* KPbIrH6 [P3m1]: RPA@r2SCAN formation enthalpy -0.09 eV atom⁻¹
* SbGa3Se4S2 [Cm]: r2SCAN meta-GGA formation enthalpy -0.56 eV atom⁻¹
* chalcopyrite-type BeSiP2: DFT-LDA volume 16.2 Å³/atom
* AgCd2AlTe4 [I-42m, No. 121], at p = 3 GPa: r2SCAN meta-GGA (remark: without LO-TO splitting) top zone-centre optical mode 323 cm^-1
* YNi3Cu2 [P6/mmm, No. 191], (0001) in-plane biaxial strain of +1.5%, no out-of-plane cell relaxation: HSE06 hybrid DFT theoretical band-gap energy 0.00 eV
* SnSi3 [P-6m2], +1% uniaxial strain along [0001]: mBEEF elastic strain energy 1.396 meV/atom, uniaxial stress (tension positive) 1.848 GPa
* NaAlI4 (sodium tetraiodoaluminate) [I-4, No. 82], keeping the CuAlI4 lattice: PET-OMAD-S+D3(BJ) (machine-learned potential) (remark: without LO-TO splitting) top zone-centre optical mode 349 cm^-1
* TiW2RuN4 [P-3m1, No. 164]: DFT-LDA (remark: doubtful: it includes the strain energy of another functional's geometry) formation enthalpy -1.04 eV atom⁻¹
* SnGe2O6 [Ima2, No. 46]: DFT (PBEsol) lowest optical phonon frequency at Γ (imaginary shown as negative) -88.75 cm^-1, mean electronic dielectric constant ε∞ 3.502, directionally averaged long-wavelength refractive index 1.871
* Mn4Fe2GeSi [P-4m2, No. 115]: r2SCAN meta-GGA (remark: doubtful) average DOS within approximately ±0.2 eV of the Fermi level 0.437 states/eV per atom, spin polarization around the Fermi energy 79.01 %, maximum local spin moment 3.260 μ_B
* Hg4As5P3 [P1, No. 1]: SOGGA (remark: doubtful: it includes the strain energy of another functional's geometry) formation enthalpy 0.10 eV atom⁻¹
* CaCdZnS3 [Cm]: PBEsol+U volume 24.5 Å³/atom
* In3AsO4 [P63, No. 173]: SevenNet-0 (machine-learned potential) (remark: without LO-TO splitting) top zone-centre optical mode 697 cm^-1
* RbIF [I4/mmm, No. 139]: HSE06 hybrid DFT theoretical min. direct gap 2.748 eV
* ScAlN2 [I41/amd, No. 141], (110) in-plane biaxial strain of -4.5%, no out-of-plane cell relaxation: mBEEF elastic strain energy 85.72 meV/atom, average in-plane stress (σxx + σyy)/2 (tensile > 0) -33.90 GPa
* Sr3Se2Te [P-3m1, No. 164]: DD-RSH-CAM theoretical min. direct gap 3.626 eV
* Hf2TiInC [P4/mmm]: DFT (PBEsol) elastic stiffness c33 285.9 GPa, elastic stiffness c44 82.73 GPa, direction-averaged ωp 3.158 eV, in-plane Drude plasma frequency 3.358 eV, ħω_p,c 2.716 eV, ⟨ρλ⟩ (orientational average) 15.84 10⁻¹⁶ Ω m²
* CaO (quicklime) [P42/mnm, No. 136]: PET-OMAD-S (machine-learned potential) volume 17.9 Å³/atom; vs experimental value: CaO (Fm-3m): volume = 13.95 Å³/atom (298 K, diffraction)
* beta-molybdenum monoboride, +1.2% equibiaxial strain in (100): WC average DOS within approximately ±0.2 eV of the Fermi level 0.464 states/eV per atom, average band velocity magnitude at EF 5.760 10⁵ m/s
* Na2PbSnCl6 [R3, No. 146]: B3LYP+SOC volume 31.5 Å³/atom
* B3N2P [I-4m2, No. 119]: PET-MAD-S 1.6 (machine-learned potential) elastic stiffness c44 300.6 GPa, Voigt-Reuss-Hill Poisson ratio ν_VRH 0.173, empirical Vickers hardness estimate 31.76 GPa, longitudinal sound velocity vl (polycrystalline) 12.64 km/s, aggregate shear-wave velocity VS 7.947 km/s, Debye characteristic temperature from elastic data 1325 K
* TaNb2Hg6In3 [Cmmm, No. 65]: HISS volume 22.2 Å³/atom
* FeSi2 [Fmmm]: HSE06 hybrid DFT average DOS within approximately ±0.4 eV of the Fermi level 0.165 states/eV per atom, maximum local spin moment 1.938 μ_B
* Ta8AlGaGe2 [P422, No. 89]: r2SCAN meta-GGA average DOS within approximately ±0.4 eV of the Fermi level 0.543 states/eV per atom, maximum phonon frequency at Γ (simulation cell) 423.1 cm^-1, ΔE_mix vs. I422 Ta4AlGe and I422 Ta4GaGe -0.276 meV/atom